CdHg2ZnS4 (I-42m) by DFT-PBEsol (remark: without LO-TO splitting) → top zone-centre optical mode 299 cm^-1
monoclinic rubidium sodium scandium sulfide RbNa2Sc3S6 (Cm), with the lattice vectors of RbNa2Sc3Se6 by PET-OMAD-S (machine-learned potential) (remark: doubtful: a control may not isolate what it is meant to, or may not be quite as described; without LO-TO splitting) → top zone-centre optical mode 306 cm^-1
monoclinic Bi2Si2O7 (C2/m) by DFT-r2SCAN (remark: without LO-TO splitting) → top zone-centre optical mode 1050 cm^-1
rhombohedral YInSSe (R3m) by SevenNet-0 (machine-learned potential) (remark: without LO-TO splitting) → top zone-centre optical mode 222 cm^-1
monoclinic lead tetrachloride (PbCl4) (C2/c), at a pressure of 1.5 GPa by r²SCAN+D3(BJ) (remark: without LO-TO splitting) → top zone-centre optical mode 343 cm^-1
orthorhombic ZnGaNO (Pmc2_1) by DFT-PBEsol (remark: without LO-TO splitting) → top zone-centre optical mode 672 cm^-1
orthorhombic CuGe2Sb3 (Imm2) by DFT-r2SCAN (remark: without LO-TO splitting) → top zone-centre optical mode 227 cm^-1
tetragonal barium nickel germanide BaNiGe (P4/nmm) by DFT-PBEsol (remark: without LO-TO splitting) → top zone-centre optical mode 252 cm^-1
rhombohedral VN2S6 (R3), (0001) biaxial strain, ε = +0.75% by r²SCAN+D3(BJ) (remark: without LO-TO splitting) → top zone-centre optical mode 762 cm^-1
trigonal K3HCl2 (P-3m1) by DFT-r2SCAN (remark: without LO-TO splitting) → top zone-centre optical mode 630 cm^-1
triclinic Ag2GaBSSe3 (P1), +2% biaxial (001) strain at constant perpendicular cell length by DFT-PBEsol (remark: without LO-TO splitting) → top zone-centre optical mode 578 cm^-1
cubic potassium gold iodide K2AuI (Fm-3m) by DFT-PBEsol (remark: without LO-TO splitting) → top zone-centre optical mode 109 cm^-1
tetragonal Cd2GeSiBi4 (I-4), at a pressure of 3 GPa by DFT (LDA) (remark: without LO-TO splitting) → top zone-centre optical mode 318 cm^-1
LiCu2BiS4 (I-42m) by DFT-PBEsol (remark: without LO-TO splitting) → top zone-centre optical mode 420 cm^-1
cubic lithium copper titanium telluride LiCu3TiTe4 (P-43m), +4.5% biaxial (111) strain at constant perpendicular cell length by PET-MAD-S 1.6 (machine-learned potential) (remark: without LO-TO splitting) → top zone-centre optical mode 282 cm^-1
rhombohedral MgSc2GeO6 (R-3) by PET-OMat-S (machine-learned potential) (remark: without LO-TO splitting) → top zone-centre optical mode 659 cm^-1
orthorhombic Ca4Au4Sb3As (Imm2) by PET-OMat-S (machine-learned potential) (remark: without LO-TO splitting) → top zone-centre optical mode 193 cm^-1
monoclinic Hf2ZrS2Se4 (C2/m) by rVV10 (remark: without LO-TO splitting) → top zone-centre optical mode 294 cm^-1
cubic mercury zinc selenide HgZn3Se4 (P-43m), with the lattice vectors of HgZn3S4 by DFT-PBEsol (remark: without LO-TO splitting) → top zone-centre optical mode 278 cm^-1
tetragonal Ti2ZnPb intermetallic (P4/mmm) by DFT-HSE06 (remark: without LO-TO splitting) → top zone-centre optical mode 282 cm^-1
trigonal cesium rubidium sodium phosphide Cs3RbNa2P2 (P3m1) by DFT-PBEsol (remark: without LO-TO splitting) → top zone-centre optical mode 177 cm^-1
tetragonal AgIn2AsS2 (I-4m2), at a pressure of 1 GPa by PBEsol+D3 (remark: without LO-TO splitting) → top zone-centre optical mode 309 cm^-1
tetragonal Pt3Pd intermetallic (I4/mmm), (001) biaxial strain, ε = +1.5% by DFT-PBEsol (remark: without LO-TO splitting) → top zone-centre optical mode 207 cm^-1
rhombohedral nickel rhodium fluoride NiRhF6 (R-3) by DFT-PBEsol (remark: without LO-TO splitting) → top zone-centre optical mode 559 cm^-1
Mg2ZnO3 (P4/nmm), +1.5% uniaxial strain along [100] by DFT-PBEsol (remark: without LO-TO splitting) → top zone-centre optical mode 639 cm^-1
tetragonal InGa2Zn intermetallic (P4/mmm), with the lattice vectors of InGa2Sn by DFT-HSE06 (remark: without LO-TO splitting) → top zone-centre optical mode 121 cm^-1
tetragonal AgScGeS4 (I-4) by PET-OMAD-S (machine-learned potential) (remark: without LO-TO splitting) → top zone-centre optical mode 375 cm^-1
tetragonal Y3Ru2In intermetallic (P4/mmm), (110) biaxial strain, ε = -1% by DFT-r2SCAN (remark: without LO-TO splitting) → top zone-centre optical mode 219 cm^-1
MnGa2Se4 (I-4), -3.6% biaxial strain in the (001) plane, other dimensions held by DFT-r2SCAN (remark: without LO-TO splitting) → top zone-centre optical mode 268 cm^-1 [experimental value: unstrained MnGa2Se4 (I-4): highest zone-centre phonon 255.3 cm⁻¹ (single crystal, 295 K, polarised Raman)]
orthorhombic magnesium orthogermanate (Mg2GeO4) (Imma), [001] axis strained uniaxially by +2% by DFT-HSE06 (remark: without LO-TO splitting) → top zone-centre optical mode 808 cm^-1 [experimental value: unstrained Mg2GeO4 (Fd-3m): highest zone-centre phonon 777 cm⁻¹ (powder, Raman)]
orthorhombic MoPt2 intermetallic (Immm), (100) biaxial strain, ε = +1.6% by DFT-HSE06 (remark: without LO-TO splitting) → top zone-centre optical mode 172 cm^-1
trigonal MoVS2Se2 (P3m1), at a pressure of 3 GPa by rVV10 (remark: without LO-TO splitting) → top zone-centre optical mode 411 cm^-1